First-principles data

PBE+D3(BJ) predicts that Mg₄H₅F₃ in Imm2 has a hole mass (harmonic mean over directions) of 1.323 m_e and an energy of mixing from MgF2 and MgH2 in the P42/mnm structure of 25.88 meV/atom.

LDA gives zinc-blende SiGe in F-43m a calculated smallest direct gap of 2.134 eV.

PET-OMAD-S (machine-learned potential) predicts that MgB₂SnO₆ in R-3 has an elastic constant C44 of 68.02 GPa, a Poisson's ratio (Hill average) of 0.250, a longitudinal speed of sound in a polycrystal of 7.633 km/s, a transverse speed of sound in a polycrystal of 4.405 km/s and an elastic Debye temperature of 684.6 K.

When unstrained SrCN2 (R-3m) is measured, the volume is 17.12 Å³/atom (293 K, diffraction). LDA gives beta-strontium cyanamide (ε_biax = -1.6% in the (0001) plane) a volume of 16.0 Å³/atom.

GGA-PBEsol predicts that B2 MgTl (remark: without LO-TO splitting) has a top optical phonon of 149 cm-1.

GGA-PBEsol gives ZrTiN₂ in P4/mmm a density of 6.478 g/cm³, a mean distance to the nearest neighbour of 2.200 Å, a mean distance from Ti to its 6 nearest neighbours of 2.204 Å and a mean distance from Zr to its 6 nearest neighbours of 2.204 Å.

rSCAN predicts that rock-salt rubidium fluoride (under 2 GPa) has a mean electron mass of 0.46 m_e.

GGA-PBEsol predicts that GaBP2 in P-4m2 (at 4.5 GPa) (remark: without LO-TO splitting) has a top optical phonon of 698 cm-1.

Experiment gives CaGaSiH (P3m1) a volume of 17.26 Å³/atom (diffraction). GGA-PBE gives CaGaSiH in P3m1 a volume of 17.3 Å³/atom.

In experiments on LaS (Fm-3m), the Debye temperature is 276 K (calorimetric, low-temperature specific heat). PBEsol+D3(BJ) predicts that rock-salt lanthanum monosulfide has an elastic Debye temperature of 322.5 K.

Experiment gives HfSiO4 (amorphous) at ambient pressure a band gap of 6.0 eV. GGA-PBEsol gives zircon-type hafnium silicate (under 12 GPa) a calculated band gap of 5.70 eV.

LAK predicts that AgAuI₂ in I4/mcm (at the lattice parameters of AgTlI₂) has a density of states within about 0.2 eV of the Fermi level of 0.770 states/eV per atom.

When AlCu (C2/m) is measured, the volume is 14.03 Å³/atom (diffraction). MACE-MPA-0 (machine-learned potential) predicts that AlCu in R-3m has a volume of 13.7 Å³/atom.

optB88-vdW gives AlScIn₂N₄ in I-4m2 (remark: doubtful) a mean electron mass of 0.16 m_e.

SCAN predicts that RuCoSi₂ in P4/mmm has a density of states within about 0.2 eV of the Fermi level of 0.403 states/eV per atom and a mean Fermi velocity of 4.193 10⁵ m/s.

In experiments on Ir (Fm-3m), the product of resistivity and mean free path is 3.8 10⁻¹⁶ Ω m² (film, 295 K, by Fuchs' model, Fuchs-Sondheimer fit of resistivity against thickness). GGA-PBEsol gives fcc Ir in Fm-3m (+5.4% shear strain between [001] and [110]) a density of states within about 0.2 eV of the Fermi level of 0.912 states/eV per atom, a mean Fermi velocity of 7.814 10⁵ m/s, a Drude plasma energy (mean over directions) of 10.77 eV, a resistivity times mean free path, ρλ (mean over directions) of 3.648 10⁻¹⁶ Ω m², an energy relative to the unstrained cell of 37.46 meV/atom and a shear stress of 15.77 GPa.